| crystal | space group | system | theory | remark | net magnetic moment [μB/atom] | experiment |
|---|---|---|---|---|---|---|
| Mo2TiSe6 | P-31m | on the lattice of Zr2TiSe6 | LDA | - | 0.05 | - |
| cubic double perovskite Sr₂CrNbO₆ | - | spins ferromagnetic | LDA+U | - | 0.30 | - |
| Mn₄FeRu₃Ni₄In₄ | P4̄3m, No. 215 | - | AM05 | - | 1.10 | - |
| Ni₃Rh₃Al₂ | Pmmm, No. 47 | on the lattice of Pt3Rh3Al2 | PBEsol | - | 0.10 | - |
| Heusler TaCo₂Al | - | - | BLYP | doubtful: the smearing may have much effect on the result | 0.50 | saturation moment per atom = 0.375 μB (L2_1) |
| Ni₇Al | Fm3̄m, No. 225 | - | optB86b-vdW | - | 0.30 | - |
| WCo5 | Cmmm | -1.2% biaxial strain in the (001) plane | r2SCAN | - | 0.93 | - |
| SrMg₂NiF₈ | P2/m, No. 10 | spins up-up-down | LDA | - | 0.06 | - |
| KOsOCl₄ | C2/m, No. 12 | - | r2SCAN+D3(BJ) | doubtful: the k-mesh, or the interpolation on it, may be too coarse | 0.14 | - |
| CrV₂Te₄ | Cm, No. 8 | - | PBEsol | doubtful: a reported test of magnetic order or of stability may not show what is said of it | 0.49 | - |
| Mn₁₃Fe₃ | Amm2, No. 38 | +2.4% biaxial strain in the (100) plane | PBEsol | doubtful | 0.06 | - |
| MnNbZn4 | F-43m | on the lattice of TiNbZn4 | vdW-DF | - | 0.10 | - |
| VAsSiO | Pmma, No. 51 | on the lattice of CrAsSiO | LDA | - | 0.30 | - |
| H₄MnO₂Cl₂ | C2/m, No. 12 | -3% uniaxial strain along [001] | r2SCAN | not the ground state | 0.56 | - |
| Sc₂Ni₉Ga | P4/mmm, No. 123 | +2.4% biaxial strain in the (001) plane, other dimensions held | LDA | - | 0.06 | - |
| Mg₄CrSTe₄ | I4̄, No. 82 | - | PBEsol | - | 0.40 | - |
| VMo₂Se₂Te₄ | P3m1, No. 156 | on the lattice of HfMo2Se2Te4 | r2SCAN+rVV10 | - | 0.12 | - |
| Mn₂CoSi₃ | Cmmm, No. 65 | - | PBEsol | - | 0.00 | - |
| Fe₃Ir₂PdNi₆ | Pmm2, No. 25 | +1.2% biaxial strain in the (001) plane | PBEsol | - | 1.10 | - |
| Mn₃PbGe₂ | P6/mmm, No. 191 | - | HSE06 | - | 1.49 | - |
| Co3Ni | P-6m2 | - | PBEsol | - | 1.39 | - |
| Fe3GeO4 | I-42m | - | HSE06 | not the ground state | 1.50 | - |
| Ru₃Co₄Sn₂ | P3̄m1, No. 164 | on the lattice of Fe3Co4Sn2 | HSE06 | doubtful: this method may have relaxed the cell to another structure than the given one | 1.16 | - |
| CoFeAs | P4/nmm, No. 129 | - | LDA | - | 0.72 | - |
| PuSi | Pnma | - | PBEsol+SOC | - | 2.58 | saturation moment per atom = 0.165 μB (saturation magnetisation) |
| NiMoO4 | Cmcm | spins up-down-up-down | HSE06 | - | 0.00 | - |
| RhMnNi₂Se₈ | C2/m, No. 12 | at 4 GPa | LDA | not the ground state | 0.20 | - |
| RuFe₂Al₃ | P4/mmm, No. 123 | - | PBEsol | - | 0.25 | - |
| Sr₂IrBiO₆ | P1̄, No. 2 | - | r2SCAN | not the ground state; doubtful | 0.20 | - |
| Co₄Pd₅PtNi₂ | P1, No. 1 | P1 order with 35% unlike pairs | r2SCAN | - | 0.96 | - |
| PuNi₅ | P6/mmm, No. 191 | +0.5% biaxial strain in the (0001) plane | PBEsol | doubtful | 0.51 | - |
| Hf₅Cr₂N₃ | R3̄m, No. 166 | - | PBEsol | - | 0.38 | - |